{"compound": "AlGa3O6", "space_group": "Cm", "system": "-0.75% biaxial strain in the (001) plane", "method": "TPSS", "calculated Eg^dir [eV]": 2.943, "expt.": "Al0.5Ga1.5O3 (alloy, monoclinic beta, C2/m): band gap 5.15 eV (film, XPS energy loss onset)"}
{"compound": "MoWN₂", "space_group": "P3m1", "system": "under biaxial strain of +1.5% in the (112̄0) plane", "method": "TPSS", "near-Fermi-level density of states (DOS, window half-width ≈ 0.2 eV) [states/eV per atom]": 0.695}
{"compound": "Ni₂La₃", "space_group": "R3̄", "method": "DFT (PBEsol)", "near-Fermi-level density of states (DOS, window half-width ≈ 0.4 eV) [states/eV per atom]": 1.055}
{"compound": "NbTaC₂", "space_group": "C2/m", "method": "MACE-MPA-0 (machine-learned potential)", "bulk elastic modulus [GPa]": 356}
{"compound": "PtPdGe₂", "space_group": "Pmn2₁", "method": "DFT (PBE)", "near-Fermi-level density of states (DOS, window half-width ≈ 0.2 eV) [states/eV per atom]": 0.313}
{"compound": "HfO2", "space_group": "P3121", "method": "revPBE", "ΔEf [eV per atom]": -3.24, "expt.": "HfO2 (P21/c): formation enthalpy -1145 kJ/mol (298 K, Barin thermochemical tables)"}
{"compound": "LiAlSbNbO₆", "space_group": "Pm", "method": "vdW-DF-cx", "conduction-band effective mass [m0]": 1.71}
{"compound": "Al₂Ga₃Fe₅", "space_group": "C2/m", "method": "DFT (PBE)", "crystal density [g/cm^3]": 7.109, "average nearest-neighbor distance ⟨dNN⟩ [Å]": 2.606, "lattice constant a [Å]": 8.245, "b-axis length [Å]": 3.709, "c-axis length [Å]": 8.286, "β (conventional cell) [degrees]": 90.44}
{"compound": "macedonite (lead(II) titanate)", "method": "DFT (PBEsol)", "minimum optical phonon frequency ω_min at the Γ point (imaginary modes negative) [cm-1]": 89.34, "mean electronic dielectric constant ε∞": 7.188, "n∞ (orientational average)": 2.681, "optical birefringence (extraordinary minus ordinary)": -0.109, "expt.": "electronic permittivity 7 (300 K), refractive index 2.75 (tetragonal, at 589 nm)"}
{"compound": "Hf₂TiSi₆", "space_group": "C222", "method": "PET-OMat-S (machine-learned potential)", "isotropic shear modulus μ (Hill approximation) [GPa]": 81.17, "Young's modulus (Voigt–Reuss–Hill average) [GPa]": 202.2, "Poisson's ratio (Voigt–Reuss–Hill average)": 0.245, "polycrystalline longitudinal elastic wave velocity vl [km/s]": 5.960, "transverse acoustic velocity vT in polycrystalline form [km/s]": 3.462, "θD from elastic constants [K]": 457.5}
{"compound": "iron monosilicide", "space_group": "P6₃/mmc", "system": "input structure: wurtzite (B4)", "method": "vdW-DF", "remark": "doubtful", "atomic volume [A^3/atom]": 16.6}
{"compound": "In4P2BiSb", "space_group": "R3m", "method": "MACE-MPA-0 (machine-learned potential)", "atomic volume [A^3/atom]": 32.0}
{"compound": "NbTaCN", "space_group": "Pmn2₁", "method": "DFT-LDA", "near-Fermi-level density of states (DOS, window half-width ≈ 0.4 eV) [states/eV per atom]": 0.475, "energy relative to the Imm2 ordering [meV/atom]": 0.584}
{"compound": "bismuth orthotantalate", "space_group": "I4₁/amd", "method": "PBE0@PBE", "calculated bandgap energy [eV]": 4.65, "expt.": "BiTaO4 (phase not stated): band gap 2.7 eV"}
{"compound": "SrK₂H₂Br₂", "space_group": "P4/mmm", "system": "under 2 GPa", "method": "PET-OMat-S+D3(BJ) (machine-learned potential)", "atomic volume [A^3/atom]": 27.7}
{"compound": "V₂HfH₄", "space_group": "I4₁/a", "system": "under biaxial strain of -1.5% in the (001) plane", "method": "r2SCAN meta-GGA", "lattice constant a [Å]": 5.310, "c-axis length [Å]": 7.929, "crystal density [g/cm^3]": 8.451, "average nearest-neighbor distance ⟨dNN⟩ [Å]": 1.820, "smallest first-neighbour distance of vanadium [Å]": 1.788, "longest V–neighbour distance in the first coordination sphere [Å]": 1.812}
{"compound": "Mn2CuNiIn8", "space_group": "P422", "method": "DFT (PBEsol)", "remark": "doubtful: it includes the strain energy of another functional's geometry", "ΔEf [eV per atom]": 0.01}
{"compound": "Hf₂SrBaO₆", "space_group": "R3m", "method": "MACE-MPA-0 (machine-learned potential)", "remark": "doubtful", "atomic volume [A^3/atom]": 14.5}
{"compound": "V₂Hf₃N₅", "space_group": "Immm", "method": "SevenNet-l3i5 (machine-learned potential)", "bulk elastic modulus [GPa]": 248}
{"compound": "GaAl₂P₂As", "space_group": "Cm", "method": "GFN1-xTB (tight binding)", "isotropic shear modulus μ (Hill approximation) [GPa]": 35.47, "Young's modulus (Voigt–Reuss–Hill average) [GPa]": 90.52, "Poisson's ratio (Voigt–Reuss–Hill average)": 0.276, "empirical-model Hv [GPa]": 5.356, "polycrystalline longitudinal elastic wave velocity vl [km/s]": 5.895, "transverse acoustic velocity vT in polycrystalline form [km/s]": 3.279}
{"compound": "NbScGe₄", "space_group": "I422", "method": "DFT (PBEsol)", "lattice constant a [Å]": 5.432, "c-axis length [Å]": 7.522, "crystal density [g/cm^3]": 6.410, "average nearest-neighbor distance ⟨dNN⟩ [Å]": 2.728}
{"compound": "Ru₂TaTi", "space_group": "P4/mmm", "system": "constrained to the TiWRu₂ lattice", "method": "LAK", "near-Fermi-level density of states (DOS, window half-width ≈ 0.2 eV) [states/eV per atom]": 0.728, "mean Fermi velocity ⟨vF⟩ [10⁵ m/s]": 4.234}
{"compound": "AlVO₃", "space_group": "R3̄", "method": "PBE+U", "atomic volume [A^3/atom]": 9.7}
{"compound": "Al₄S₃Se₃", "space_group": "P2/m", "method": "PBE+D3(BJ)", "lattice constant a [Å]": 6.158, "b-axis length [Å]": 3.557, "c-axis length [Å]": 9.011, "crystal density [g/cm^3]": 3.710, "average nearest-neighbor distance ⟨dNN⟩ [Å]": 2.399, "β (conventional cell) [degrees]": 90.67}